GGA-PBE run on BaSrTi2O6 (P4/mmm) finished: average volume per atom = 12.6 Å³/atom
r²SCAN run on LuNbO4 (P-4m2, #115), 2.5 GPa finished: lattice constant a = 3.539 Å, lattice parameter c = 5.302 Å, mass density = 8.297 g/cm^3, mean nearest-neighbour distance = 2.069 Å, shortest center-to-vertex distance in the O coordination polyhedron = 2.004 Å, longest O bond length in the first coordination shell = 2.556 Å
DFT-LDA run on InGaSeTe (R3m, #160), (0001)-plane biaxial strain: -1.5% finished: E_strained − E_unstrained = 3.675 meV per atom, ⟨σ_∥⟩ (tension positive) = -1.425 GPa
rigid-ion Morse (force field) run on Ba2ZrTiO6 (P4/mmm), -1% uniaxial strain along [001] finished: E_strained − E_unstrained = 1.128 meV per atom, σ_uniaxial (tensile > 0) = -2.664 GPa
SevenNet-l3i5 (machine-learned potential) run on Co3Pt2Pd (P4/mmm, #123) finished: min. optical phonon freq. at Γ (imag. as negative) = 59.88 cm⁻¹
rev-vdW-DF2 run on Li2Co3F8 (R-3m, #166), 2 GPa (remark: doubtful: the run may have ended in a false, metastable or unconverged electronic or spin state) finished: max. atomic spin moment m_s = 2.651 μ_B
GGA-PBE run on cubic TiO2 (Fm-3m, #225), 6 GPa finished: calculated energy gap = 1.14 eV [measured: TiO2 (phase not stated) at ambient pressure: band gap 3.03 eV (0 K, direct)]
GGA-PBEsol run on NiTa2 (Fm-3m, #225) finished: average volume per atom = 17.0 Å³/atom [measured: NiTa2 (I4/mcm): volume 15.69 Å³/atom (diffraction)]